DFT results

At the HSE level, Sb4S3Se3 (P21/m) (-1% biaxial strain in the (001) plane) shows a calculated Eg (direct) of 1.562 eV. In the lab, Sb4S3Se3 (alloy, Pnma) shows a band gap of 1.33 eV (nanostructure, optical absorption).
At the DFT-LDA level, MoTiPb2O6 (Fm-3m) shows a density of electronic states g(E) within roughly 0.2 eV on either side of the Fermi level of 0.408 states/eV per atom.
According to rVV10, SnTiSe4 (P2/m) has a total density of states (TDOS) at EF of 0.323 states/eV per atom.
At the GGA-PBEsol level, ZnHg2Te3 (C2) (under biaxial strain of -1% in the (100) plane) (remark: without LO-TO splitting) shows a maximum zone-center phonon frequency (no LO-TO splitting) of 199 1/cm.
According to GGA-PBE, Nb3Mn8Al (P3m1) (-2% biaxial strain in the (0001) plane) has a strain perpendicular to the (0001) plane of 2.036 %.
According to rev-vdW-DF2, Ge2InSbTe5 (P3m1) has a density of electronic states g(E) within roughly 0.2 eV on either side of the Fermi level of 0.266 states/eV per atom.
At the GGA-PBEsol level, Ge2BiSb3Te8 (Cm) (+3% uniaxial strain along [010]) shows a longest Sb–neighbour distance in the first coordination sphere of 3.214 Å and an average strain perpendicular to the loading direction of -1.346 %.
At the GGA-PBE level, K2MgFeF6 (C2/m) shows a formation enthalpy of -2.73 eV per atom.
At the GGA-PBE level, SiGe (P2_1/m) (under biaxial strain of -1.2% in the (001) plane) shows a CBM effective mass of 0.27 m0.
According to GGA-PBEsol, SnSi3C4 (P-43m) (under biaxial strain of +1% in the (111) plane) has a volume per atom of 11.8 Å³ per atom.
According to CHGNet 0.3.0 (machine-learned potential), Sn (Imma) (remark: doubtful) has a volume per atom of 29.8 Å³ per atom. Experimentally, Sn (I41/amd) has a volume of 27.06 Å³/atom (298 K, diffraction).
According to DFT-LDA, PbGe5C2 (P3m1) has a formation enthalpy of 1.18 eV per atom.
At the SCAN level, Ni (Fm-3m) (uniaxial strain ε = +1.6% along [001]) shows a magnetic moment per atom of 0.74 μB/atom. Experimentally, unstrained Ni (fcc, Fm-3m) has a saturation moment per atom of 0.606 μB (0 K).
According to SevenNet-l3i5 (machine-learned potential), GeTi2O6 (C2) (remark: without LO-TO splitting) has a maximum zone-center phonon frequency (no LO-TO splitting) of 959 1/cm.
At the MACE-MPA-0 (machine-learned potential) level, HfZrO4 (Pmmn) shows a volume per atom of 11.5 Å³ per atom.
According to GGA-PBEsol, PtPd4 (R-3m) has a density of electronic states g(E) within roughly 0.2 eV on either side of the Fermi level of 1.999 states/eV per atom.
At the GGA-PBEsol level, TaW7 (Cmmm) shows a calculated energy gap of 0.00 eV.
According to optB88-vdW, Al3Ag (Pm-3m) (remark: without LO-TO splitting) has a maximum zone-center phonon frequency (no LO-TO splitting) of 252 1/cm.
At the PET-OMat-S (machine-learned potential) level, Nb2CN (P4/mmm) (+1.5% shear strain between [001] and [110]) shows a strain energy per atom of 0.751 meV per atom and a shearing stress of 1.442 GPa.
At the RPBE level, VN (P6_3/mmc) (under biaxial strain of -1% in the (0001) plane) shows a calculated energy gap of 0.00 eV. In experiments on unstrained VN (NaCl type, Fm-3m), the band gap is 0 eV (a metal, no gap).
At the GFN1-xTB (tight binding) level, SbB3N4 (Pmm2) shows a volume per atom of 13.4 Å³ per atom.
At the MACE-MPA-0 (machine-learned potential) level, SrCaPbTiO6 (I-4) (-2.25% biaxial strain in the (001) plane) shows a volume per atom of 13.0 Å³ per atom.
At the PBE+D3(BJ) level, ZrCl3 (P6_3/mcm) (uniaxial strain ε = -0.75% along [1-100]) shows a cell parameter a of 6.298 Å, a lattice constant c of 6.008 Å, a density of 3.164 g/cm3, a mean nearest-neighbor separation of 2.544 Å, a minimum first-shell distance around Zr of 2.543 Å and a longest Zr–neighbour distance in the first coordination sphere of 2.544 Å. Experiment gives unstrained ZrCl3 (phase not stated) a density of 3 g/cm³ (291 K). Experiment gives unstrained ZrCl3 (β-TiCl3 type, P63/mcm) a = 6.36 Å (X-ray diffraction).
According to GGA-PBE, PbLa4Sb2 (I-42d) (+2.4% biaxial strain in (001), no Poisson relaxation) has a mean nearest-neighbor separation of 3.268 Å, a minimum first-shell distance around La of 3.255 Å and a longest La–neighbour distance in the first coordination sphere of 3.899 Å.